First-principles data

NiHf$_{4}$As in P4/mcc by PBE => cell volume per atom 19 Å³ per atom
Laves phase Bi$_{2}$K by PET-MAD-S 1.6 (machine-learned potential) => cell volume per atom 36 Å³ per atom
HfRuTi2O8 in P2 by PET-OMat-S (machine-learned potential) => cell volume per atom 12 Å³ per atom
In5P2As2Sb in Imm2 by GFN1-xTB (tight binding) => cell volume per atom 28 Å³ per atom
In6Te7 in P21/m by PBEsol => cell volume per atom 30 Å³ per atom
InAg$_{2}$ in P6$_{3}$/mmc, at 10 gigapascals by PET-OMat-S (machine-learned potential) => cell volume per atom 18 Å³ per atom
MnK$_{2}$PI in Ima2, +1% (100) biaxial strain by PBE (remark: not the ground state) => cell volume per atom 35 Å³ per atom
cubic perovskite CsCdBr3 in Pm-3m by PBEsol => cell volume per atom 33 Å³ per atom; vs expt.: volume 30.28 Å³/atom (diffraction)
B$_{5}$P$_{3}$As$_{2}$ in R3m, +3% strain applied along the [0001] axis by GFN1-xTB (tight binding) => cell volume per atom 13 Å³ per atom
BaSrZr2O6 in P4/mmm, -0.8% biaxial strain in the (110) plane by rigid-ion Morse (force field) => cell volume per atom 14 Å³ per atom
Hg2Zn2STe3 in Pm by PET-OMAD-S (machine-learned potential) => cell volume per atom 29 Å³ per atom
Mn$_{5}$Nb$_{5}$Si$_{6}$ in P31m, at 4 gigapascals by PBE => cell volume per atom 14 Å³ per atom
NbAl5 in P6322 by PET-OMat-S (machine-learned potential) => cell volume per atom 16 Å³ per atom
hexagonal close-packed lutecium by PBEsol => cell volume per atom 28 Å³ per atom; vs expt.: volume 29.50 Å³/atom (diffraction)
ordered CdTe$_{0.25}$Se$_{0.75}$ in P$\bar{4}$3m by PET-OMat-S (machine-learned potential) => cell volume per atom 31 Å³ per atom
ordered W$_{0.25}$Mo$_{0.75}$S$_{2}$ in Imm2, -3% strain applied along the [001] axis by rev-vdW-DF2 => cell volume per atom 18 Å³ per atom
Al$_{3}$In$_{2}$NP$_{4}$ in Cm, +1% (010) biaxial strain by MACE-MPA-0 (machine-learned potential) => cell volume per atom 20 Å³ per atom
PbSi$_{3}$C$_{4}$ in Pmm2 by GFN1-xTB (tight binding) => cell volume per atom 12 Å³ per atom
bismuth antimonide in R3m by PBEsol => cell volume per atom 32 Å³ per atom
BiSb$_{3}$SeTe$_{5}$ in R3m, +0.75% strain applied along the [001] axis by PET-MAD-S 1.6+D3(BJ) (machine-learned potential) => cell volume per atom 32 Å³ per atom
MoSn2 in P6222, +0.8% biaxial strain in the (0001) plane by PBEsol => cell volume per atom 19 Å³ per atom
NbLaS$_{4}$ in Cm by PBE+D3(BJ) => cell volume per atom 23 Å³ per atom
Al$_{4}$Ga$_{3}$YN$_{8}$ in Pm by PBEsol => cell volume per atom 12 Å³ per atom
NbTaScYO$_{8}$ in P2 by PBEsol => cell volume per atom 12 Å³ per atom
MoSeTe in P$\bar{3}$m1, +3% (0001) biaxial strain by PET-OMAD-S+D3(BJ) (machine-learned potential) => cell volume per atom 22 Å³ per atom
W in Im-3m, +1.5% biaxial strain in the (110) plane by PET-MAD-S 1.6 (machine-learned potential) => cell volume per atom 16 Å³ per atom; vs expt.: unstrained W (Im-3m): volume 15.85 Å³/atom (diffraction)
CdZn2Te3 in P3m1 by AM05+U => cell volume per atom 30 Å³ per atom
Al$_{2}$GaP$_{3}$ in Imm2 by GFN1-xTB (tight binding) => cell volume per atom 22 Å³ per atom
VNbTaN$_{3}$ in Pm, -1.2% (100) biaxial strain by PBE => cell volume per atom 10 Å³ per atom
SnTiBa$_{2}$O$_{6}$ in P4/mmm, -1% (001) biaxial strain by BLYP => cell volume per atom 14 Å³ per atom
ordered Ti$_{0.5}$Zr$_{0.5}$O$_{2}$ in Cmmm, at 5 gigapascals by MACE-MPA-0 (machine-learned potential) => cell volume per atom 12 Å³ per atom
CsScNb2O7 in P4/mmm by r2SCAN => cell volume per atom 15 Å³ per atom